| crystal | space group | system | functional | remark | result | experiment |
|---|---|---|---|---|---|---|
| indium gallium selenide (InGaSe₂) | No. 186 | sheet, 1 layer | r²SCAN+D3(BJ) | doubtful | E_vac − E_VBM 6.37 eV | - |
| barium silver antimonide (Ba₂AgSb) | No. 225 | substitutional silicon impurity at the antimony site, 1 in 8 | PBEsol | doubtful | substitution energy E_sub 1.84 eV | - |
| FeCuOSe | No. 156 | (112̄0) face, 5.2 Å film | PBE | not the ground state | average nearest-neighbour interatomic distance 2.023 angstrom; height difference between the highest and lowest nuclei in the film 4.564 angstrom; shortest nearest-neighbor distance 1.819 angstrom | - |
| bcc Fe | - | (110) face, 17.7 Å film | PBE | - | density of states within about 0.2 eV of the Fermi energy 1.035 states/eV per atom; spin polarisation near the Fermi level 28.78 %; maximum site-projected spin moment 2.488 μB | - |
| MgCdTe2 | R3m | (11-20) surface, 9.3 Å film | r²SCAN+rVV10 | - | calculated band gap E_g 2.29 eV | - |
| indium gallium antimonide (In₃GaSb₄) | No. 8 | (010) face, 9.3 Å film | PBE | - | electron affinity χ 3.91 eV | - |
| trigonal Te | - | - | HSE06 | - | calculated direct band gap 0.613 eV | band gap = 0.33 eV |
| Ge₂N₂O | No. 36 | neutral germanium-site vacancy, 30-atom cell, from the pure elements | MACE-MPA-0 (machine-learned potential) | - | formation enthalpy 8.57 eV | - |
| tungsten chromium nitride (WCrN₂) | No. 146 | - | PET-OMat-S (machine-learned potential) | - | average volume per atom 9.3 Å³ per atom | - |
| marcasite-type FeSe₂ | - | neutral iron antisite on the selenium site, 24-atom cell, Se-rich | PBE | doubtful | formation enthalpy 3.65 eV | - |
| TaSiAs | No. 129 | under +1% of biaxial strain in the (001) plane | PBEsol | - | density of states within about 0.4 eV of the Fermi energy 0.247 states/eV per atom | - |
| magnesium zinc sulfide (Mg₇ZnS₈) | No. 65 | neutral magnesium-site vacancy (site 2 of 4), 32-atom cell | PBEsol | doubtful: the moment doesn't fit the electron count, so bands are partly filled on this k-mesh | net spin magnetisation per cell 1.155 μB; maximum site-projected spin moment 0.098 μB | - |
| niobium boride (Nb₃B₂) | No. 127 | - | PBE | - | lattice parameter along the a axis 6.212 angstrom; unit-cell parameter c 3.298 angstrom; density 7.839 g/cm³; average nearest-neighbour interatomic distance 2.230 angstrom; shortest nearest-neighbor distance 1.852 angstrom | a = 6.185, c = 3.28 Å (tetragonal), density = 8 g/cm³ (X-ray) |
| indium aluminum oxide (InAlO₃) | No. 161 | - | PBE | - | calculated band gap E_g 2.28 eV | - |
| zirconium nitride (Zr₂N) | No. 136 | - | PBEsol | - | lattice parameter along the a axis 5.371 angstrom; unit-cell parameter c 3.276 angstrom | - |
| trigonal BaSi₂ | No. 164 | (112̄0) face, 8.2 Å film | LDA | doubtful: it includes the strain energy of another functional's geometry | surface formation energy 0.76 J m-2 | - |
| TaScGe₂Te₂ | No. 99 | neutral tellurium antisite on the germanium site, 24-atom cell | PBEsol | - | density of states within about 0.4 eV of the Fermi energy 0.341 states/eV per atom | - |
| Ga₅P₂As₃ | No. 44 | - | r2SCAN | - | average volume per atom 21.7 Å³ per atom | - |
| cobalt iodide (CoI₂) | No. 164 | sheet, 4 layers | LDA | - | density of states within about 0.2 eV of the Fermi energy 0.900 states/eV per atom; spin polarisation near the Fermi level 88.54 %; maximum site-projected spin moment 0.848 μB | - |
| gallium aluminum nitride (GaAl₃N₄) | No. 21 | neutral nitrogen-site vacancy (next to 2 Al and 2 Ga), under -2.4% of biaxial strain in the (110) plane ({100} on the underlying cubic axes), 32-atom cell | LDA | doubtful | net spin magnetisation per cell 0.184 μB; maximum site-projected spin moment 0.043 μB | - |
| Rh₃Hf₃Si₂Ge | No. 174 | - | MACE-MPA-0 (machine-learned potential) | - | Debye temperature Θ_D from the average sound velocity 359.9 K | - |
| vanadium chloride (VCl₃) | No. 148 | sheet, 1 layer | PBE+D3(BJ) | - | cleavage energy E_cl 0.23 J m-2 | - |
| Zr2Ni | I4/mcm | (101) surface, 8.0 Å film | r2SCAN | - | density of states within about 0.2 eV of the Fermi energy 1.150 states/eV per atom | - |
| intermetallic TaW | No. 65 | (100) face, 8.1 Å film | PBE | - | surface formation energy 3.36 J m-2 | - |
| Mg2Cd2HgS5 | R3m | - | PET-MAD-S 1.6 (machine-learned potential) | without LO-TO splitting | ω_max(Γ) 378 cm^-1 | - |
| CoNiSi4 | P4/mmm | (101) surface, 6.2 Å film | PBE | doubtful: the k-mesh, or the interpolation on it, may be too coarse | density of states within about 0.2 eV of the Fermi energy 0.231 states/eV per atom | - |
| bismuth chromium oxide (BiCrO₃) | No. 155 | - | PBE | - | E_form -1.42 eV per atom | - |
| sodium lanthanum telluride (NaLaTe₂) | No. 166 | - | PBEsol | - | E_form -1.36 eV per atom | - |
| cesium cadmium fluoride (CsCdF₃) | No. 166 | substitutional gold impurity at the cadmium site, under +3% of biaxial strain in the (111) plane (on the ordered crystal's own axes), 14.3% Au | PBE | - | calculated maximum gap around the Fermi energy 1.088 eV; calculated occupied-unoccupied gap 0.687 eV | - |
| Pb₂TeS | No. 123 | (110) face, 6.3 Å film | PET-OMat-S (machine-learned potential) | - | surface formation energy 0.05 J m-2 | - |
| CdAs₂O₆ | No. 162 | (112̄0) face, 9.8 Å film | MACE-MPA-0 (machine-learned potential) | - | surface formation energy 0.88 J m-2 | - |
| intermetallic PdNi₂ | No. 71 | (010) face, 3.5 Å film | PBEsol | - | surface formation energy 2.25 J m-2 | - |